First-principles data

With r²SCAN+U, we obtain for AgFe(CO3)2 (R-3) (remark: without LO-TO splitting) a highest-frequency Γ mode without LO–TO splitting of 1391 cm^-1.
Calculations on CaAlPO (Pmc21) with r²SCAN (remark: without LO-TO splitting) yield a highest-frequency Γ mode without LO–TO splitting of 674 cm^-1.
Calculations on CaCu2SnS4 (I-42m) with r²SCAN (remark: without LO-TO splitting) yield a highest-frequency Γ mode without LO–TO splitting of 356 cm^-1.
With r²SCAN+rVV10, we obtain for C$_{8}$H$_{10}$K$_{4}$O$_{13}$ (#5) (remark: without LO-TO splitting) a highest-frequency Γ mode without LO–TO splitting of 3472 cm^-1.
With r²SCAN+U, we obtain for IrCoSrO$_{6}$ (#149) (remark: without LO-TO splitting) a highest-frequency Γ mode without LO–TO splitting of 738 cm^-1.
With r²SCAN, we obtain for Bi$_{3}$LuO$_{6}$ (#148) (remark: without LO-TO splitting) a highest-frequency Γ mode without LO–TO splitting of 628 cm^-1.
Calculations on marcasite-type osmium diantimonide with r²SCAN (remark: without LO-TO splitting) yield a highest-frequency Γ mode without LO–TO splitting of 232 cm^-1.
Calculations on Ag$_{6}$SrF$_{8}$ (#148) with r²SCAN (remark: without LO-TO splitting) yield a highest-frequency Γ mode without LO–TO splitting of 366 cm^-1.
Calculations on CoRb$_{2}$S$_{2}$ (#72) with r²SCAN+rVV10 (remark: without LO-TO splitting) yield a highest-frequency Γ mode without LO–TO splitting of 311 cm^-1.
With r²SCAN+U, we obtain for InMnF$_{4}$ (#2) (remark: has imaginary modes; without LO-TO splitting) a highest-frequency Γ mode without LO–TO splitting of 449 cm^-1.
Experiment gives Y2O3 (Ia-3) a highest zone-centre phonon of 592 cm⁻¹ (powder, Raman). Calculations on cubic Y2O3 (Ia-3) with r²SCAN (remark: without LO-TO splitting) yield a highest-frequency Γ mode without LO–TO splitting of 592 cm^-1.
With r²SCAN+U, we obtain for CuNi9O10 (P-1) (remark: without LO-TO splitting) a highest-frequency Γ mode without LO–TO splitting of 543 cm^-1.
Calculations on beta-Y$_{2}$NCl$_{3}$ with r²SCAN (remark: without LO-TO splitting) yield a highest-frequency Γ mode without LO–TO splitting of 608 cm^-1.
Calculations on SnMnF$_{6}$ (#225) with r²SCAN+U (remark: has imaginary modes; without LO-TO splitting) yield a highest-frequency Γ mode without LO–TO splitting of 618 cm^-1.
Calculations on CdHgSeS (#160) with r²SCAN+rVV10 (remark: without LO-TO splitting) yield a highest-frequency Γ mode without LO–TO splitting of 252 cm^-1.
Calculations on tetragonal spinel copper manganite with r²SCAN+U (remark: has imaginary modes; without LO-TO splitting) yield a highest-frequency Γ mode without LO–TO splitting of 610 cm^-1.